Computed values

DFT (PBEsol) run on Sc2C (No. 141) finished: atomic volume = 16.8 Å³/atom
DFT (PBEsol) run on Ta2NiIrPt2Zn2 (No. 21), (001) in-plane biaxial strain of +0.8% finished: atomic volume = 14.6 Å³/atom
PET-OMat-S (machine-learned potential) run on La2RuRhGe2 (No. 115) finished: atomic volume = 22.3 Å³/atom
GFN1-xTB (tight binding) run on B4AsP3 (P-43m) finished: atomic volume = 12.3 Å³/atom
DFT (PBEsol) run on ordered HfAuIn0.25Ga0.75 (No. 215), at 2 gigapascals finished: atomic volume = 20.0 Å³/atom
DFT (PBEsol) run on CuHg2InTe4 (No. 8) finished: atomic volume = 31.9 Å³/atom
DFT (r2SCAN) run on AgZnInS3 (Cm) finished: atomic volume = 22.8 Å³/atom
DFT (r2SCAN) run on Rb3AuC4N4 (No. 161) finished: atomic volume = 22.2 Å³/atom
DFT (r2SCAN) run on Be2Zn2SeTe3 (Cm) finished: atomic volume = 24.0 Å³/atom
DFT (PBEsol) run on In2GaTe2Se (No. 164), (11-20) in-plane biaxial strain of +3% finished: atomic volume = 26.9 Å³/atom
hybrid DFT (HSE06) run on PdAl2Se4 (No. 121) finished: atomic volume = 23.7 Å³/atom
DFT (r2SCAN) run on 27R-SiC, (0001) in-plane biaxial strain of -1.6% finished: atomic volume = 10.0 Å³/atom [expt.: unstrained SiC (27-layer polytype, R3m): volume 10.34 Å³/atom (diffraction)]
r2SCAN+rVV10 run on V2GaC (No. 166) finished: atomic volume = 11.8 Å³/atom
optPBE-vdW run on CrPtPdCu (No. 22) finished: atomic volume = 14.2 Å³/atom
DFT-LDA run on ScInSb2Se2Te4 (No. 6) finished: atomic volume = 28.2 Å³/atom
DFT-LDA run on SrCoSi (No. 129) finished: atomic volume = 21.2 Å³/atom
HSE06+D3(BJ) run on PtS2Cl6 (P-1), at 4 GPa finished: atomic volume = 21.1 Å³/atom
r2SCAN+D3(BJ) run on MgBi2Te4 (No. 166) finished: atomic volume = 32.4 Å³/atom
DFT (r2SCAN) run on NaSrP (R-3m) finished: atomic volume = 29.9 Å³/atom
DFT (r2SCAN) run on CuCd2InSe4 (No. 8), (010) in-plane biaxial strain of -1% finished: atomic volume = 26.4 Å³/atom
PET-OMat-S (machine-learned potential) run on ZnTe (No. 181) finished: atomic volume = 26.6 Å³/atom [expt.: ZnTe (F-43m): volume 28.22 Å³/atom (diffraction)]
DFT (r2SCAN) run on GaB2P3 (No. 156) finished: atomic volume = 14.3 Å³/atom
AM05 run on ScZrNi2 (No. 225) finished: atomic volume = 15.6 Å³/atom
DFT (r2SCAN) run on HfTe (No. 187) finished: atomic volume = 23.4 Å³/atom